PET-OMAD-S (machine-learned potential) run on In3GaAl2N6 (P3m1) finished: lowest zone-center optical phonon frequency (negative if imaginary) = 50.89 1/cm
PET-MAD-S 1.6 (machine-learned potential) run on trigonal PbZn5SeTe5 (P3m1, No. 156) (remark: without LO-TO splitting) finished: highest Γ-point phonon frequency = 206 1/cm
GGA-PBEsol run on PbVNAs (P3m1) finished: net spin moment = 0.3 μ_B/atom
MS2 run on orthorhombic IrCu3Al8 (C222, No. 21), +3% biaxial strain in the (010) plane finished: density of states within about 0.4 eV of the Fermi energy = 0.386 states/eV per atom
GGA-PBE run on rhombohedral gadolinium orthoaluminate (R-3c, No. 167), +1% uniaxial strain along [1-100] (remark: doubtful: the cells may differ in a second way, such as a distortion that only some of them made, so their differences needn't come from the stated change) finished: harmonic average of the effective mass of holes over crystal directions = 1.849 m_e, E_strain = 0.493 meV atom⁻¹, stress along the uniaxial loading direction (positive for tension) = 3.051 GPa
GGA-PBE run on tetragonal SrFeNO2 (P4/mmm, No. 123) finished: net spin moment = 0.4 μ_B/atom
optB88-vdW run on ScHf2Nb (Pmm2), +1.5% biaxial strain in the (001) plane finished: density of states within about 0.2 eV of the Fermi energy = 0.961 states/eV per atom, mean magnitude of the group velocity on the Fermi surface = 2.848 10⁵ m/s
HSE06@PBE run on rhombohedral InBN2 (R-3m, No. 166) finished: calculated minimum direct energy gap = 1.444 eV
r²SCAN run on tetragonal BaSr2Ti3O9 (P4/mmm, No. 123) finished: unit cell dimension a = 3.942 Å, c lattice constant = 11.82 Å, D_calc = 5.424 g/cm^3, nearest-neighbor distance averaged over all atoms = 2.124 Å
GGA-PBEsol run on rhombohedral magnesium silicon nitride (R-3m, No. 166) (remark: without LO-TO splitting) finished: highest Γ-point phonon frequency = 765 1/cm [measured: MgSiN2 (wurtzite-derived orthorhombic, Pna21): highest zone-centre phonon 1026 cm⁻¹ (powder, Raman)]
MACE-MPA-0 (machine-learned potential) run on tetragonal Fe3Co2Pt (P4/mmm, No. 123), -0.75% biaxial strain in the (001) plane finished: atomic volume = 13 Å³/atom
r²SCAN run on orthorhombic yttrium monoaluminate (Imma, No. 74) finished: atomic volume = 10 Å³/atom [measured: YAlO3 (P63/mmc): volume 12.34 Å³/atom (diffraction)]
GGA-PBE run on tetragonal FeNi3 (I4/mmm, No. 139) finished: net spin moment = 1.1 μ_B/atom [measured: FeNi3 (Cu3Au type, Pm-3m): saturation moment per atom 1.2 μB (ordered, approximate)]
r²SCAN run on tetragonal dimanganese arsenide (P4/nmm, No. 129), spins alternating (110) planes finished: net spin moment = 0.4 μ_B/atom
LDA run on δ-AuSn finished: atomic volume = 22 Å³/atom [measured: volume 22.35 Å³/atom (diffraction)]
MACE-MPA-0 (machine-learned potential) run on orthorhombic Cd2SnMgO4 (Pmm2, No. 25) finished: lowest zone-center optical phonon frequency (negative if imaginary) = 53.49 1/cm